formula	symmetry	system	method	remark	result	observed
InB₅N₃P₃	Amm2	-	r2SCAN+D3(BJ)	-	ρ 3.102 g/cm³; mean nearest-neighbour distance 1.641 Å; cell parameter a 6.682 Å; unit cell dimension b 9.151 Å; c lattice constant 5.319 Å; average distance from the In site to its first coordination shell 1.957 Å	-
cubic ZrO₂	-	at 4 gigapascals	DFT-PBE	without LO-TO splitting	highest-frequency Γ mode without LO–TO splitting 562 cm-1	ZrO2 (monoclinic, P21/c) at ambient pressure: highest zone-centre phonon = 753 cm⁻¹ (powder, Raman spectroscopy)
PtSb	P6₃/mmc	cell parameters taken from PtBi	DFT-r2SCAN	-	N(E) within ~0.2 eV of EF 0.484 states/eV per atom; mean Fermi velocity ⟨vF⟩ 8.155 10⁵ m/s	-
CuInNCl	R3m	-	optB88-vdW	doubtful	N(E) within ~0.2 eV of EF 0.089 states/eV per atom	-
Y2ScGaN4	R3m	-	DFT-PBEsol	without LO-TO splitting	highest-frequency Γ mode without LO–TO splitting 606 cm-1	-
Zr₃N₄	I-43d	-	RPBE	-	calculated Eg 1.53 eV	Zr3N4 (phase not stated): band gap = 2.2 eV (approximate value)
InGaAsSb	Pmm2	uniaxial [010] strain of -2.25%	PET-OMat-S (machine-learned potential)	-	mean atomic volume 29.5 Å³/atom	-
Ho₃Mn₂O₇	Cmcm	-	PBE+U	-	cell parameter a 20.27 Å; unit cell dimension b 5.532 Å; c lattice constant 5.441 Å	-
SnZnSi₂O₆	C2/c	-	DFT-r2SCAN	-	mean atomic volume 13.3 Å³/atom	-
SnGeS₂	Pmn2₁	-	rev-vdW-DF2	-	cell parameter a 3.851 Å; unit cell dimension b 10.89 Å; c lattice constant 4.324 Å; ρ 4.677 g/cm³; mean nearest-neighbour distance 2.556 Å	-
In3AlP4	Pmm2	-	PET-OMAD-S+D3(BJ) (machine-learned potential)	-	mean atomic volume 23.4 Å³/atom	-
InGe2NbO6	P4/mmm	-	HSE06@PBE	-	calculated Eg 2.16 eV	-
L12 FeNi₃	Pm-3m	uniaxial [111] strain of +1.5%	DFT-PBE	-	mean atomic volume 11.2 Å³/atom	unstrained FeNi3 (Pm-3m): volume = 11.14 Å³/atom (diffraction)
LaBiAl₂O₆	I-42m	uniaxial [001] strain of -0.5%	DFT-PBEsol	-	mean atomic volume 10.7 Å³/atom	-
KCo₂In₉	P6/mmm	at 0.5 gigapascals	DFT-PBE	-	mean atomic volume 24.1 Å³/atom	KCo2In9 (P6/mmm) at ambient pressure: volume = 23.63 Å³/atom (293 K, diffraction)
TiTaO₄	P-4m2	-	DFT-PBEsol	-	N(E) within ~0.2 eV of EF 0.738 states/eV per atom; spin polarization near EF 81.78 %; largest local magnetic moment (spin contribution) 0.666 Bohr magnetons	-
MgLa₂S₄	Fd-3m	at 1.5 gigapascals	PET-OMat-S (machine-learned potential)	without LO-TO splitting	highest-frequency Γ mode without LO–TO splitting 300 cm-1	-
Ni5Mg4Ga	P4/m	-	DFT-r2SCAN	-	formation energy from the elements -0.18 eV per atom	-
Sc₃InGa₂N₆	P3m1	-	DFT-r2SCAN	-	cell parameter a 3.153 Å; c lattice constant 15.21 Å; ρ 6.001 g/cm³; mean nearest-neighbour distance 2.201 Å; distance from scandium to the closest atom in its first coordination shell 2.221 Å; first-shell Sc bond distance (max.) 2.243 Å	-
Y₂HgP₂Br₂	R3m	-	DFT (LDA)	-	mean atomic volume 27.5 Å³/atom	-
HfSnS₄	I2₁2₁2₁	-	PET-OMAD-S (machine-learned potential)	-	mean atomic volume 24.0 Å³/atom	-
V₂MnCo₃Ga₂	Pn-3m	-	DFT-PBE	-	mean atomic volume 11.9 Å³/atom	-
Li2BiSbO6	R3	+1.6% biaxial strain in the (0001) plane, other dimensions held	PET-OMAD-S (machine-learned potential)	-	energy relative to the unstrained structure 4.964 meV/atom; average in-plane stress (tensile positive) 4.113 GPa	-
Si5GeN8	Cc	-	DFT-r2SCAN	-	calculated minimum direct band gap 4.751 eV	-